Benchmark for TiCl2 (P-3m1)

Formation energy: calculated: optB86b-vdW -1.66 eV/atom; r²SCAN+U -1.873 eV/atom; rev-vdW-DF2 -1.625 eV/atom | measured: -513.8 kJ/mol, or -1.775 eV/atom (formation enthalpy, 298 K)
Density: calculated: rVV10 3.302 g/cm³; PBE+D3(BJ) 3.458 g/cm³; r²SCAN+U 2.69 g/cm³; optB86b-vdW 3.43 g/cm³; rev-vdW-DF2 3.42 g/cm³ | measured: 3.13 g/cm³ (298 K); 3.06 g/cm³ (CdI2 type, X-ray diffraction)
Lattice constant a: calculated: rVV10 3.332 Å; PBE+D3(BJ) 3.244 Å | measured: 3.56 Å; 3.561 Å